Simulation summary

formula; symmetry; system; method; volume [Å³ per atom]; lab value
Ga6AlN2As5; Cm; -; GGA-PBEsol; 19; -
Pb2I3Br; P-3m1; -; HSE06 hybrid DFT; 37; -
ordered Hf0.5Ti0.5CrN; Pm, #6; -; GGA-PBEsol; 11; -
Ga5Al2As4Sb3; R3m, #160; -; r2SCAN meta-GGA; 25; -
NiTe2 (nickel ditelluride); Pa-3, #205; -; PET-MAD-S 1.6 (machine-learned potential); 22; NiTe2 (P-3m1): volume 22.94 Å³/atom (diffraction)
ordered GaP0.4As0.6; I-4m2, #119; -; GGA-PBEsol; 22; -
SbB3N4; Amm2, #38; -; r2SCAN meta-GGA; 12; -
CoAuAgSn2; P3m1, #156; magnetic moments reversed on every other (10-11) plane; GGA-PBEsol; 19; -